Simulation summary

Calculations on orthorhombic O8 Pb1 Sn3 (space group #65) with MACE-MPA-0 (machine-learned potential) (remark: without LO-TO splitting) yield a highest optical phonon frequency at Γ of 671 1/cm.
Calculations on rhombohedral Cu2 Mo1 S6 Sn1 (space group #146) with PBE yield an average DOS within approximately ±0.2 eV of the Fermi level of 0.333 states/eV per atom.
With LDA, we obtain for GeSiCSn (space group P3m1) a unit-cell parameter a of 3.283 Å, a c lattice constant of 14.84 Å, a volumetric mass density of 5.548 g/cc and a ⟨dNN⟩ of 2.179 Å.
Calculations on InGa2Al2P5 (space group R3m) (+1.5% biaxial strain in the (11-20) plane) with PET-MAD-S 1.6 (machine-learned potential) yield an energy difference ΔE with respect to the unstrained lattice of 4.878 meV atom⁻¹ and a mean in-plane stress (negative in compression) of 2.370 GPa.
Calculations on tetragonal Al2 O6 Sr1 Zr1 (space group #123) (pressurized to 8 GPa) with MACE-MPA-0 (machine-learned potential) yield an atomic volume of 9.9 A^3/atom.
Calculations on a freestanding sheet of NiPS3 (nickel hexathiohypodiphosphate) with revPBE (remark: not the ground state) yield an ionization potential (IP) of 5.32 eV.
With PET-MAD-S 1.6 (machine-learned potential), we obtain for tetragonal Ag2 K1 P1 S4 (space group #121) an atomic volume of 22.7 A^3/atom. In the lab, it shows a volume of 22.56 Å³/atom (diffraction).
With r2SCAN+rVV10, we obtain for WMoSe3Te (space group P3m1) an atomic volume of 21.9 A^3/atom.
Calculations on triclinic Cd3 S1 Se1 Te1 (space group #1) (ordered, space group Cm, 71% unlike pairs) with PBEsol yield a unit-cell parameter a of 4.340 Å, a cell length b of 6.118 Å, a c lattice constant of 7.518 Å, a volumetric mass density of 5.526 g/cc and a ⟨dNN⟩ of 2.595 Å.
With PBE+D3, we obtain for rhombohedral BP (boron monophosphide) (space group #166) a bulk elastic modulus of 162 GPa. In the lab, BP (zinc blende, F-43m) shows a bulk modulus of 174 GPa (powder, 300 K, XRD in diamond anvil cell).
With revPBE, we obtain for a freestanding sheet of Br6 Cr1 Fe1 (ε_biax = -0.8% in plane) (remark: not the ground state) a magnetization M of 1.00 μB per atom.
With PET-OMat-S (machine-learned potential), we obtain for La8Te (space group P-62m) an atomic volume of 36.0 A^3/atom.
With PBE, we obtain for cubic Co1 Si1 W2 (space group #216) a bulk elastic modulus of 243 GPa.
With r2SCAN, we obtain for hexagonal As1 Br1 Re1 (space group #187) (fixed RePBr cell) a calculated energy band gap of 0.00 eV.
With TPSS, we obtain for IrTe2 (space group C2/m) an average DOS within approximately ±0.2 eV of the Fermi level of 0.212 states/eV per atom.
Calculations on cubic Ir2 La1 (space group #227) with PBE yield a formation energy per atom of -0.72 eV per atom.
Calculations on HCrSe2 (space group Cmcm) with PBEsol yield an atomic volume of 18.1 A^3/atom.
Calculations on 1T-PtSe2 (space group P-3m1) with PBE+D3(BJ) yield an atomic volume of 19.8 A^3/atom. Measurements on it find a volume of 20.18 Å³/atom (diffraction).
With PBE+D3(BJ), we obtain for rhombohedral Cl1 Mg2 P1 (space group #160) a modulus of rigidity (Hill average) of 11.74 GPa, a Young's modulus (Voigt–Reuss–Hill average) of 31.65 GPa, an elastic stiffness constant C11 of 76.97 GPa, an elastic stiffness constant C12 of 45.84 GPa and an elastic stiffness constant C13 of 19.16 GPa.
With PET-MAD-S 1.6+D3(BJ) (machine-learned potential), we obtain for trigonal ordered AlSe0.75S0.25 (space group #156) an elastic stiffness constant C44 of 7.83 GPa.
With HSE06@PBE, we obtain for SnGeSi2O8 (space group Imm2) (at 15 GPa) a calculated energy band gap of 5.17 eV.
With PBE, we obtain for trigonal Hf2 O6 Sn1 (space group #164) a me* of 0.60 m_0.
Calculations on Sn3SiC4 (space group Amm2) (Imm2 order) with vdW-DF-cx (remark: doubtful: it includes the strain energy of another functional's geometry) yield a relative energy vs. P-43m ordering of 33.56 meV atom⁻¹.
With Stillinger-Weber (force field), we obtain for cubic cadmium(II) sulfide (space group #216) (+1% isotropic strain within the (001) plane) an energy difference ΔE with respect to the unstrained lattice of 1.814 meV atom⁻¹ and a mean in-plane stress (negative in compression) of 1.155 GPa.
Calculations on BaHgOSe (space group Pm) with PBE yield a calculated energy band gap of 0.00 eV.
With PET-OMat-S (machine-learned potential), we obtain for cubic ordered Ge0.125Sn0.875 (space group #215) (-0.8% strain applied along the [110] axis) an energy difference ΔE with respect to the unstrained lattice of 0.449 meV atom⁻¹ and a uniaxial stress (tension positive) of -0.480 GPa.
Calculations on trigonal Hf3 O9 Pb2 Sn1 (space group #164) with PBEsol yield a direction-averaged hole mass mh (harmonic mean) of 0.468 m_0.
Calculations on monoclinic C2 N3 Ta2 W3 (space group #6) with AM05 yield an average DOS within approximately ±0.2 eV of the Fermi level of 0.195 states/eV per atom.
With PET-MAD-S 1.6 (machine-learned potential), we obtain for trigonal ordered Ta0.5Nb0.5N (space group #156) (+2% strain applied along the [11-20] axis) an atomic volume of 10.8 A^3/atom.
Calculations on orthorhombic Mo3 Re1 S8 (space group #25) with PBE+D3(BJ) yield a unit-cell parameter a of 3.132 Å, a cell length b of 12.04 Å, a c lattice constant of 5.449 Å, a volumetric mass density of 5.905 g/cc, a ⟨dNN⟩ of 2.392 Å and a minimum first-shell distance around Mo of 2.397 Å.
Calculations on Hg2ZnTe3 (space group Imm2) with PBE yield an atomic volume of 34.2 A^3/atom.
Calculations on Al2AsSb (space group P3m1) with r2SCAN yield a polycrystalline transverse sound velocity of 3.033 km s⁻¹ and a Debye temperature from elastic wave velocities of 338.2 K.